Simulation summary

trigonal Ni<sub>3</sub>Ga<sub>2</sub>Al in P-3m1, #164 by r2SCAN meta-GGA -> calculated bandgap 0.00 eV
TiIrRhPb in I-4m2 by vdW-DF3-opt2 -> formation energy per atom -0.31 eV/atom
monoclinic Mg<sub>2</sub>CdZnTe<sub>4</sub> in Cm, #8 by MACE-MPA-0+D3(BJ) (machine-learned potential) -> V/N 32.6 A^3/atom
trigonal In<sub>2</sub>Al<sub>4</sub>P<sub>3</sub>Sb<sub>3</sub> in P3m1, #156 by HISS+SOC -> calculated smallest valence-to-conduction band gap at the same k-point 0.254 eV
CdVO3 in Cmcm by HISS -> total magnetic moment per atom 0.20 μ_B/atom [lab value: CdVO3 (Pnma): net moment = 0.2 μB/atom (roughly, at 2 K, by SQUID magnetometry, on a polycrystal)]
rhombohedral Pb<sub>2</sub>CdSnS<sub>4</sub> in R3m, #160, on the lattice of Pb2CdSnSe4 by HSE06 hybrid DFT (remark: doubtful: a control may not isolate what it is meant to, or may not be quite as described) -> calculated smallest valence-to-conduction band gap at the same k-point 1.340 eV
monoclinic In<sub>3</sub>AlSbAs<sub>3</sub> in Cm, #8 by HSE06 hybrid DFT -> min. optical phonon freq. at Γ (imag. as negative) 41.78 cm^-1
tetragonal Zr<sub>2</sub>MoPd in P4/mmm, #123 by DFT (PBEsol) -> compression modulus 158 GPa
tetragonal Pt<sub>5</sub>Au in P4/mmm, #123, +2.4% biaxial strain in the (001) plane by r2SCAN meta-GGA -> min. optical phonon freq. at Γ (imag. as negative) 48.67 cm^-1
trigonal Ca<sub>3</sub>Cd<sub>2</sub>Cu<sub>2</sub>As<sub>4</sub> in P-3m1, #164, -2.25% biaxial strain in the (11-20) plane, other dimensions held by DFT (PBEsol) -> strain energy 10.31 meV per atom, mean in-plane normal stress in the tension-positive convention -3.683 GPa
monoclinic CaAg<sub>2</sub>SiSTe<sub>3</sub> in Cm, #8 by DFT (PBEsol) -> hole eff. mass (directional harmonic avg.) 0.430 m₀, Hill shear modulus 11.48 GPa, Young's modulus (Voigt–Reuss–Hill average) 31.21 GPa, Poisson's ratio (Hill) 0.360, polycrystalline longitudinal sound velocity 3.180 km s⁻¹
tetragonal BaMgGa<sub>3</sub> in I-4m2, #119 by HSE06 hybrid DFT -> formation energy per atom -0.43 eV/atom
Na2CdZnF6 in Fm-3m by HSE06 hybrid DFT -> density 3.814 g/cm^3, average nearest-neighbour interatomic distance 2.216 angstrom, a 8.379 angstrom, mean bond length between the Na site and its 12 nearest neighbours 2.964 angstrom
monoclinic Sr<sub>6</sub>Ag<sub>3</sub>AlSn<sub>2</sub> in C2, #5, +2% uniaxial strain along [001], other dimensions held by HSE06 hybrid DFT -> DOS within ~0.4 eV of E<sub>F</sub> 0.524 states/eV per atom, strain energy 2.376 meV per atom, axial stress under uniaxial loading (tensile positive) 1.084 GPa
orthorhombic Mg<sub>5</sub>CdTe<sub>3</sub>Se<sub>3</sub> in Pmm2, #25 by DFT (PBEsol) -> compression modulus 57 GPa
YWO4 in Cmmm, -1% biaxial strain in the (001) plane by DFT (PBEsol) -> V/N 12.7 A^3/atom